DFT results

Formula, Symmetry, Case, Theory, Remark, Result, measured
Pb5GeO8, P-1, "+2% biaxial strain in the (001) plane, other dimensions held", r2SCAN+rVV10, doubtful, hole effective mass mh* harmonically averaged over directions 1.792 m_0, -
Al4CO4, "Cmc21, #36", +1% strain applied along the [001] axis, r2SCAN+D4, -, strain energy 0.519 meV/atom; uniaxial stress (tension positive) 1.666 GPa, -
Na3Ba3As2Bi, P-62m, -, PBEsol, -, hole effective mass mh* harmonically averaged over directions 0.214 m_0; isotropic shear modulus μ (Hill approximation) 21.60 GPa; Hill Young's modulus EH 52.54 GPa; stiffness matrix element C11 53.14 GPa; stiffness matrix element C12 15.31 GPa, -
Ti3Se4, "C2/m, #12", at a pressure of 2 GPa, PBEsol, doubtful, magnetic moment per atom 0.00 μ_B/atom, -
NiPd3, "Cmmm, #65", -, PBEsol, -, bulk modulus K 205 GPa, -
γ-MoC, "P-6m2, #187", -, HSE06, -, formation energy from the elements -0.18 eV/atom, "formation enthalpy -8.4 kJ/mol, or -0.0435 eV/atom (simple hexagonal, 298 K)"
NiAuAg3In, "P-6m2, #187", -, PET-OMat-S (machine-learned potential), -, formation energy from the elements 0.03 eV/atom, -
Pt2GeSn, Amm2, -, r2SCAN+SOC, -, mean density of states in a window of roughly ±0.4 eV centred on EF 0.396 states/eV per atom, -
K4Li2AlGaP4, I222, at 8 GPa, PET-MAD-S 1.6 (machine-learned potential), -, average volume per atom 19.3 Å3/atom, -
NbCu3Al, Cmcm, -1.5% uniaxial strain along [001], r2SCAN, -, unit-cell parameter a 4.126 Å; unit cell dimension b 15.87 Å; unit-cell parameter c 4.097 Å; crystal density 7.686 g/cc; average nearest-neighbour interatomic distance 2.557 Å; shortest bond length from Nb to its first coordination sphere 2.626 Å, -
NiV2S6, "C2/m, #12", -, vdW-DF2, -, mean density of states in a window of roughly ±0.2 eV centred on EF 0.616 states/eV per atom, -
Ni3Au, "P63/mmc, #194", -, HSE06, -, magnetic moment per atom 0.72 μ_B/atom, "Ni0.75Au0.25 (alloy, Fm-3m): saturation moment per atom 0.32 μB (quenched solid solution, from saturation magnetisation extrapolated to 0 K)"
CrAl12, Im-3, -, HSE12s, -, mean density of states in a window of roughly ±0.4 eV centred on EF 0.309 states/eV per atom, -
MgHf2O5, "Cmcm, #63", -, TM, -, hole effective mass mh* harmonically averaged over directions 1.025 m_0; median photon energy of the optical transitions 9.118 eV, -
YPo, "P63/mmc, #194", -, N12, -, formation energy from the elements -0.82 eV/atom, -
In4SnSe4, "Pa-3, #205", -, r2SCAN+D3(BJ)-ATM, -, formation energy from the elements -0.61 eV/atom, -
Y2Pt2In, "P4/mbm, #127", -, rMS-RPBEl, -, formation energy from the elements -1.10 eV/atom, -
VSe, "P63/mmc, #194", "biaxial ε∥ = -1.2%, (10-10) plane", PBEsol+DMFT, not the ground state, long-time d-shell moment in the paramagnet (maximum over sites) 2.932 Bohr magnetons; largest instantaneous d-shell moment m_inst 3.088 Bohr magnetons, -
Al2SSeTe, P1, P1 order with 62% unlike pairs, PBEsol, doubtful: it relaxed to a cell whose proportions differ from the given one's by over 8%, formation energy from the elements -0.71 eV/atom, -
Cr3Pt4Cu, "P4/mmm, #123", -, SevenNet-l3i5 (machine-learned potential), not the ground state, bulk modulus K 161 GPa, -
Cs3K2AgSb2, "R-3m, #166", -, GW (G0W0@r2SCAN), -, theoretical lowest direct bandgap 2.253 eV, -
SrLaPt2P2, P-3m1, +2% biaxial strain in the (0001) plane, HSE06, -, mean density of states in a window of roughly ±0.2 eV centred on EF 0.159 states/eV per atom, -
CHF3, "P63, #173", at a pressure of 3 GPa, r2SCAN+D3(BJ), -, conduction-band effective mass 2.57 m_0, -
antiperovskite Ba3SnO, -, -, r2SCANh+SOC, -, average volume per atom 32.6 Å3/atom, volume 32.34 Å³/atom (diffraction)
Bi4SSeTe4, "R3m, #160", +1% strain applied along the [11-20] axis, rev-vdW-DF2, doubtful: the gap is so narrow that the bands may be crossed or inverted, theoretical VBM–CBM gap 0.14 eV, -
Fe2Pd3, "Cmcm, #63", spin-parallel state, HSE06, -, magnetic moment per atom 1.50 μ_B/atom, -
Eu2NiCuAs2, P-6m2, -, MACE-MPA-0 (machine-learned potential), -, formation energy from the elements -0.87 eV/atom, -
Y2WMoGe2C, "Cm, #8", +3% strain applied along the [001] axis, r2SCAN, -, unit-cell parameter a 11.20 Å; unit cell dimension b 3.800 Å; unit-cell parameter c 7.377 Å; crystal density 7.952 g/cc; average nearest-neighbour interatomic distance 2.341 Å; shortest bond length from Ge to its first coordination sphere 2.568 Å, -
V11Co, "Immm, #71", -, PET-OMat-S (machine-learned potential), -, bulk modulus K 180 GPa, -
Y2ZnSnO6, "C2/m, #12", -, r2SCAN, -, E_onset (α = 10 μm⁻¹) 5.009 eV; reflectivity R(λ = 589 nm) 12.13 %; 589 nm refractive index 2.069; k (589 nm) 0.000; 193 nm refractive index 2.701; k (193 nm) 0.834, -
C2H6Cl5SeTa, "Cmc21, #36", shear strain of +3.38% between the [001] and [100] directions, LDA, -, hole effective mass mh* harmonically averaged over directions 4.029 m_0, -
PtCo3, "Pm-3m, #221", "biaxial ε∥ = -1.6%, (110) plane", TM, -, magnetic moment per atom 1.40 μ_B/atom, -